Computed values

[DFT-PBEsol] NiAlSn (F4̄3m), neutral Sn vacancy (V_Sn), 24-site supercell: D(E) averaged from about 0.4 eV below to about 0.4 eV above E_F = 0.403 states/eV per atom
[DFT-PBEsol] Co4B6O13 (I-43m), Fe substituting for Co, 1 in 8 (remark: not the ground state): total magnetization of the cell = 25 Bohr magnetons, largest local magnetic moment (spin contribution) = 3.441 Bohr magnetons
[hybrid DFT (HSE06)] Mg₄La₃Sc (P4/mmm): ΔE_f = -0.12 eV per atom
[DFT-PBEsol] ordered TiTaGe₁.₅Si₂.₅ (C2), In-for-Si substitution (In_Si) (next to 4 Ge, 5 Si, 3 Ta and 2 Ti), site fraction 1/10: D(E) averaged from about 0.4 eV below to about 0.4 eV above E_F = 0.294 states/eV per atom
[DFT-PBEsol] ordered Ba₀.₅Ca₀.₅Sc₄Ga₅ (I4/mmm): computed bandgap = 0.00 eV
[DFT (r2SCAN)] CaMnNiP2 (I-4m2) (remark: doubtful: it relaxed to a cell whose proportions differ from the given one's by over 8%): volume = 15.4 Å³/atom
[r2SCAN+rVV10] α-germanium monoselenide (Pnma): a-axis lattice constant = 10.97 Å, b-axis length = 3.798 Å, unit-cell edge length c = 4.539 Å; vs lab value: a = 10.833, b = 3.836, c = 4.395 Å (orthorhombic alpha-GeSe, single crystal, 250.7 K, Pnma setting, single-crystal XRD, on the paper's own axes)
[DFT (r2SCAN)] Ti6C2N (P42/mnm), (001) surface, 9.2 Å film: surface energy σ = 3.18 J m⁻²
[sX-LDA] cesium magnesium iodide (P6₃/mmc), (101̄0) slab, 14.1 Å thick layer: computed bandgap = 3.81 eV; vs lab value: bulk CsMgI3 (CsNiCl3 type, P63/mmc): band gap 4.8 eV (approximate value)
[MS-B86bl] ordered SrMg₂Sn₁.₅Ge₀.₅ (C222), Sb-for-Sn substitution (Sb_Sn) (4-fold site), site fraction 1/9: D(E) averaged from about 0.4 eV below to about 0.4 eV above E_F = 0.223 states/eV per atom
[DFT (r2SCAN)] InGa2AlAs4 (Pmm2): a-axis lattice constant = 4.078 Å, b-axis length = 4.085 Å, unit-cell edge length c = 11.59 Å
[DFT-PBEsol] Zr2CoGa3 (P63/mmc): lowest optical-branch frequency at the BZ center (negative for an imaginary mode) = 76.41 cm-1
[DFT (LDA)] BaMgBiH (P4/nmm), (1 0 0) slab, 9.4 Å thick layer: IP = 3.54 eV
[HSE06+D3] LaTlI (P3̄m1), free-standing 2D crystal, 2L: IP = 4.13 eV
[DFT (r2SCAN)] CoIrGe2 (P21): volume = 13.8 Å³/atom
[DFT-PBEsol] CaCu5-type SrPt₅, neutral Pt vacancy (V_Pt) (8-fold site), 36-site supercell: D(E) averaged from about 0.4 eV below to about 0.4 eV above E_F = 0.718 states/eV per atom
[AM05] TiPt8 (I4/mmm): D(E) averaged from about 0.4 eV below to about 0.4 eV above E_F = 0.848 states/eV per atom
[DFT (r2SCAN)] FeRh₂Co (I4̄m2), (1 0 0) slab, 3.6 Å thick layer: D(E) averaged from about 0.2 eV below to about 0.2 eV above E_F = 0.914 states/eV per atom, near-E_F spin polarization = -48.49 %, largest local magnetic moment (spin contribution) = 3.310 Bohr magnetons
[hybrid DFT (HSE06)] zinc-blende cadmium selenide (F4̄3m), Te-for-Cd substitution (Te_Cd), doped with 25% tellurium: computed widest DOS gap near the Fermi level E_F = 1.286 eV, computed occupied-unoccupied gap = 1.286 eV; vs lab value: undoped CdSe (sphalerite, F-43m): band gap 1.7 eV (300 K, direct)
[DFT (r2SCAN)] Mn₃Al₄ (I4/mmm), Cu-for-Mn substitution (Cu_Mn) (8-fold site), site fraction 1/15 (remark: doubtful: the cells may be in different spin or electronic states, so their differences needn't come from the stated change): ΔE_sub = 1.31 eV
[optB88-vdW] Sc₂TiNbGe₂ (P4̄m2): D(E) averaged from about 0.4 eV below to about 0.4 eV above E_F = 0.772 states/eV per atom
[HSE06+D3(BJ)] orthorhombic silicon diselenide (Ibam), W-for-Si substitution (W_Si), site fraction 1/16: computed occupied-unoccupied gap = 1.434 eV
[DFT-PBEsol] YPdNiIn (F4̄3m), (1 1 0) slab, 9.3 Å thick layer: surface energy σ = 1.15 J m⁻²
[DFT (r2SCAN)] V₃PdCu (I4mm): computed bandgap = 0.00 eV